Task: estimate the PBEsol result for LiNbO3 (space group Amm2).
Answer: volume 12.3 Å3/atom
When LiNbO3 (R3c) is measured, the volume is 10.61 Å³/atom (293 K, diffraction).